First-principles data

formula, symmetry, case, method, remark, result, experiment
SbSO, I4/mmm, -, DFT-PBEsol, -, electronic density of states near the Fermi level (within about 0.2 eV) 0.103 states/eV per atom, -
Ti2Zr2Si3GeTe4, "C2, no. 5", -, DFT-HSE06, doubtful: it includes the strain energy of another functional's geometry, E_form -0.8 eV atom⁻¹, -
beta-MoB, Cmcm, -, DFT-PBEsol, -, V/N 10 A^3/atom, MoB (I41/amd): volume = 10.23 Å³/atom (diffraction)
ReCsCl6, "R-3m, no. 166", P = 1 GPa, TASK, -, magnetization M 0.2 μB/atom, -
ordered Zr0.25Ti0.75S2, "R-3m, no. 166", -, rev-vdW-DF2, -, V/N 20 A^3/atom, -
MgCd2Te3, Cc, +0.5% uniaxial strain along [010], DFT-PBEsol, -, conduction-band effective mass 0.10 m_0, -
CoFe3N4, "P-43m, no. 215", -, DFT-r2SCAN, -, R at 589 nm 67.07 %; n at 193 nm 1.151, -
Pt2ZnGe2, P-3m1, -, PET-OMat-S (machine-learned potential), -, compression modulus 123 GPa, -